monoclinic GeSiN2O (space group Cm, #8) by DFT (LDA) => theoretical largest eigenvalue gap in the neighborhood of the Fermi level 3.554 eV, theoretical HOMO-LUMO gap 3.554 eV
monoclinic SnInAu (space group C2/m, #12) by DFT-r2SCAN => mean atomic volume 23.9 Å3/atom
tetragonal NiPd2PtSi2 (space group P-4m2, #115), Ag_{Pt}, 1 in 4 by DFT-PBEsol => substitutional energy 1.75 eV
ZrSnS3Se (space group P3m1), neutral S interstitial, 24-atom cell by optB86b-vdW => theoretical largest eigenvalue gap in the neighborhood of the Fermi level 0.602 eV, theoretical HOMO-LUMO gap 0.602 eV
LiVF4 (space group I41/a) by DFT-PBEsol => a-axis lattice constant 4.841 Å, unit-cell parameter c 9.707 Å, D_calc 3.909 g/cm^3, mean nearest-neighbor separation 1.944 Å, shortest nearest-neighbor distance 1.930 Å
hexagonal RuMo (space group P-6m2, #187), (11-20) slab, 8.2 Å film by r2SCAN+SOC (remark: doubtful: it includes the strain energy of another functional's geometry) => surface formation energy 2.72 J/m²
RuNi (space group P4/mmm), (110) surface, 9.1 Å film by DFT-PBEsol => WF 4.99 eV
Au (space group Fm-3m), (111) surface, 11.8 Å film by PBEsol+D3(BJ) => theoretical energy band gap 0.00 eV; vs expt.: bulk Au (Fm-3m): band gap = 0 eV (a metal, no gap)
rhombohedral ordered Sn0.8Ge0.2Se0.2Te0.8 (space group R3m, #160), (11-20) slab, 6.5 Å film by DFT-PBEsol => surface formation energy 0.42 J/m²
tetragonal AlIn2As3 (space group I-4m2, #119), neutral V_{In}, 30-atom cell, from the pure elements by DFT-PBEsol => formation enthalpy 3.35 eV
monoclinic ordered GeS0.25Se0.25Te0.5 (space group Pm, #6), neutral Te_{Se}, 32-atom cell by HSE06@PBE => theoretical largest eigenvalue gap in the neighborhood of the Fermi level 0.919 eV, theoretical HOMO-LUMO gap 0.919 eV
rhombohedral ordered Sn0.5Ge0.25Si0.25 (space group R3m, #160), (11-20) slab, 6.3 Å film, hydrogen-capped by DFT (LDA) => ionization potential 4.85 eV
Ni2Ge (space group Pnma), (100) surface, 10.3 Å film by DFT-PBE => DOS near EF (about ±0.2 eV) 0.628 states/eV per atom
In3PAsSb (space group P3m1), (11-20) surface, 8.7 Å film by HSE03 => ionization potential 5.14 eV
monoclinic zinc metasilicate (space group C2/m, #12), (0 0 1) slab, 22.1 Å film by WC => E_vac − E_CBM 4.94 eV
titanium dioxide-II, (0 1 0) slab, 5.5 Å film by DFT-PBE => E_vac − E_CBM 4.59 eV; vs expt.: TiO2 (phase not stated): electron affinity = 4.1 eV
orthorhombic Cs3HF2 (space group Immm, #71) by DFT-PBEsol => mean atomic volume 27.5 Å3/atom
silicon nitride, film, in (0001) orientation,, about 7 Å thick by DFT (LDA) => E_vac − E_CBM 4.17 eV
monoclinic ordered Sn0.5Ge0.5Bi2Te4 (space group C2/m, #12), freestanding sheet, 2 layers by rev-vdW-DF2 => theoretical minimum direct band gap 0.559 eV
Ge5Si (space group P3m1), (11-20) surface, 4.0 Å film, hydrogen-capped by DFT-PBE => E_vac − E_CBM 3.09 eV
rhombohedral zinc germanium nitride (space group R3m, #160), (11-20) slab, 6.4 Å film by DFT (LDA) => theoretical minimum direct band gap 0.759 eV; vs expt.: bulk ZnGeN2 (orthorhombic, Pna21): band gap = 3.3 eV
Zr2TiSe6, neutral Zr vacancy in a sheet, 36-atom cell, from the pure elements by DFT (LDA) (remark: doubtful: it includes the strain energy of another functional's geometry) => formation enthalpy 7.19 eV
tetragonal Sn3ZnO4 (space group I4mm, #107), freestanding sheet, 3 layers by r2SCAN+D3(BJ) => energy of cleavage 0.49 J/m²
trigonal ordered Cd0.5Hg0.5Se0.5Te0.5 (space group P3m1, #156) by DFT-PBE => heat of formation -0.36 eV/atom
rhombohedral InCdScO4 (space group R3m, #160), (11-20) slab, 8.5 Å film by PBE0+D3(BJ)-ATM => ionization potential 6.68 eV
tetragonal VTi2N3 (space group I4/mmm, #139), (0 0 1) slab, 18.8 Å film by PET-OMat-S (machine-learned potential) => surface formation energy 0.85 J/m²
monoclinic Ni5Pd (space group P2/m, #10), (0 0 1) slab, 18.3 Å film by DFT-r2SCAN => magnetic moment per atom 0.68 Bohr magnetons per atom
orthorhombic In6P5As (space group C222, #21), neutral V_{P} (site 3 of 3), 24-atom cell, from the pure elements by DFT-PBE => formation enthalpy 2.37 eV
monoclinic ZrTaTe4 (space group P2/m, #10) by r2SCAN+rVV10 (remark: doubtful: it includes the strain energy of another functional's geometry) => heat of formation -0.68 eV/atom
hexagonal niobium diselenide (space group P6_3/mmc, #194), freestanding sheet, 3 layers by PBE+D3(BJ) => DOS near EF (about ±0.2 eV) 0.863 states/eV per atom
rhombohedral Be2KBO3F2 (space group R32, #155), Cl_{O}, 1 in 12 by DFT-PBE => theoretical largest eigenvalue gap in the neighborhood of the Fermi level 3.269 eV, theoretical HOMO-LUMO gap 1.528 eV; vs expt.: undoped Be2KBO3F2 (R32): optical gap = 8.45 eV (UV absorption edge)
trigonal Mo3TiCN3 (space group P3m1, #156), neutral V_{Mo} (site 3 of 3), 32-atom cell by DFT-PBEsol => DOS near EF (about ±0.4 eV) 0.354 states/eV per atom